rhombohedral Cu2NiBa (No. 166) was studied in SevenNet-0 (machine-learned potential) (remark: without LO-TO splitting), where its highest phonon wavenumber at q = 0 (without LO–TO splitting) equals 227 1/cm.
monoclinic PtSnS2Se2 (No. 12) (ε = +1.6% along [001], all other strain components zero) was studied in rVV10, where its minimum optical phonon frequency ω_min at the Γ point (imaginary modes negative) equals 78.55 1/cm.
tetragonal Ga2ScYN4 (No. 99) was studied in DFT-LDA (remark: doubtful), where its CBM effective mass equals 0.25 m₀.
Within r2SCAN meta-GGA, ZrTi2CuCd2 (I4/mmm) is found to have a minimum optical phonon frequency ω_min at the Γ point (imaginary modes negative) of 59.41 1/cm.
Within HSE06 hybrid DFT, HfTaNbMo3 (Cmm2) is found to have a ΔE_f of 0.0 eV atom⁻¹.
Within DFT (PBEsol), triclinic GaInCdTe2S2 (No. 1) (remark: doubtful) is found to have a mean high-frequency relative permittivity of 8.589 and a directionally averaged long-wavelength refractive index of 2.931.
Within PET-OMat-S (machine-learned potential), tetragonal yttrium dicarbide (No. 139) (+2% (001) biaxial strain) is found to have a volume per atom of 14 Å3/atom. In the lab, unstrained YC2 (I4/mmm) shows a volume of 13.95 Å³/atom (diffraction).
L12 Rh3Ti was studied in HSE06 hybrid DFT (remark: without LO-TO splitting), where its highest phonon wavenumber at q = 0 (without LO–TO splitting) equals 234 1/cm.
rhombohedral BiGeTe2 (No. 166) was studied in DFT (PBEsol), where its bulk elastic modulus equals 55 GPa.
Within DFT (PBEsol), trigonal Sn2Zn2CaBa (No. 164) (remark: without LO-TO splitting) is found to have a highest phonon wavenumber at q = 0 (without LO–TO splitting) of 194 1/cm.
Within PET-OMat-S (machine-learned potential), rock-salt SnSe (Fm-3m) (-4.5% uniaxial strain along [111], other dimensions held) is found to have a minimum optical phonon frequency ω_min at the Γ point (imaginary modes negative) of 27.64 1/cm.
monoclinic BiLaNa2S4 (No. 10) (ε = +1.5% along [100], all other strain components zero) was studied in HSE06 hybrid DFT, where its calculated lowest direct band-gap energy E_dir equals 2.856 eV.
tetragonal Ge5S2Se3 (No. 139) was studied in r²SCAN+rVV10+SOC (remark: doubtful: so small a gap may close between the k-points), where its calculated VBM–CBM gap equals 0.1 eV.
orthorhombic Ge2AlTaO6 (No. 25) was studied in HISS, where its volume per atom equals 12 Å3/atom.
Within HSE06 hybrid DFT, monoclinic Hf2Na2O5 (No. 12) ([100] axis strained uniaxially by +1.5%) is found to have a calculated VBM–CBM gap of 5.1 eV.
In4GaAs5 (Imm2) (-3% uniaxial strain along [100]) was studied in HSE12s, where its calculated lowest direct band-gap energy E_dir equals 0.479 eV. Experiment gives Ga0.2In0.8As (alloy, F-43m) a band gap of 0.51 eV (film, 300 K, direct; epitaxial single crystal on (100) GaAs, n = 1e17-1e18 cm-3, electroreflectance).
WSeTe (C2/m) (-3% biaxial strain in the (100) plane) was studied in vdW-DF-cx, where its volume per atom equals 23 Å3/atom.
Within PET-OMAD-S+D3(BJ) (machine-learned potential), rhombohedral Zn3Hg2SeTe4 (No. 160) is found to have an elastic stiffness coefficient c44 of 14.13 GPa, a ν_VRH of 0.356, a speed of sound (longitudinal, polycrystalline) of 3.266 km/s, a polycrystalline shear wave velocity of 1.545 km/s and an elastic Debye temperature θ_D of 169.7 K.
ZnIn3PSe4 (P1) was studied in HSE06 hybrid DFT, where its highest Γ-point phonon frequency of the simulation cell equals 333.2 1/cm.
Within DFT (PBEsol), half-Heusler lithium zinc phosphide (-2% (111) biaxial strain) is found to have an E(ε) − E(0) of 7.662 meV per atom and a ⟨σ_∥⟩ (tension positive) of -3.746 GPa.
Within SevenNet-0 (machine-learned potential), cubic Pb2Ca6NF (No. 225) is found to have a bulk elastic modulus of 36 GPa.
Within r²SCAN+D3(BJ)-ATM, RbGaBr2Cl (P-1) (remark: doubtful: it includes the strain energy of another functional's geometry) is found to have a ΔE_f of -1.6 eV atom⁻¹.
Within r2SCAN meta-GGA, rhombohedral Pd3ZnY2 (No. 166) is found to have a volume per atom of 19 Å3/atom.
cubic AlPt4Ba (No. 216) was studied in HSE06 hybrid DFT, where its calculated VBM–CBM gap equals 0.0 eV.
rhombohedral Mo6Ta (No. 166) (-1% (0001) biaxial strain) was studied in EAM (force field), where its minimum optical phonon frequency ω_min at the Γ point (imaginary modes negative) equals 142.1 1/cm.
tetragonal SnInMg4 (No. 123) was studied in r2SCAN meta-GGA, where its crystallographic density D_x equals 3.550 g cm⁻³, its avg. NN distance r_NN equals 2.924 Å, its cell parameter a equals 4.761 Å, its lattice constant c equals 6.826 Å and its average In-site bond length (8 nearest neighbors) equals 2.921 Å.
tetragonal zinc sulfide (ZnS) (No. 136) was studied in r2SCAN meta-GGA, where its volume per atom equals 21 Å3/atom. Measurements on ZnS (P63mc) find a volume of 19.81 Å³/atom (diffraction).
trigonal lithium indium telluride (LiInTe2) (No. 164) was studied in HSE06 hybrid DFT, where its cell parameter a equals 4.231 Å, its lattice constant c equals 6.942 Å, its crystallographic density D_x equals 5.815 g cm⁻³, its avg. NN distance r_NN equals 2.988 Å, its min. Li–1NN distance equals 3.013 Å and its maximum distance from Li to its first-shell neighbors equals 3.013 Å. As measured, LiInTe2 (tetragonal, I-42d) has a density of 4.87 g/cm³.
monoclinic Cu5Ge (No. 12) was studied in WC, where its DOS near E_F (about ±0.2 eV) equals 0.308 states/eV per atom.
Within DFT (PBEsol), rhombohedral Al5In2P3As4 (No. 160) is found to have a minimum optical phonon frequency ω_min at the Γ point (imaginary modes negative) of 35.63 1/cm, a mean high-frequency relative permittivity of 9.757 and a directionally averaged long-wavelength refractive index of 3.124.
Within r2SCAN meta-GGA, trigonal Cu2TeF6 (No. 162) is found to have a calculated VBM–CBM gap of 0.8 eV.
Within optB86b-vdW, tetragonal BiAgOSe (No. 129) (+1.5% (110) biaxial strain) is found to have a calculated VBM–CBM gap of 0.3 eV. Experimentally, unstrained BiAgOSe (P4/nmm) has a band gap of 0.96 eV (powder, optical characterization).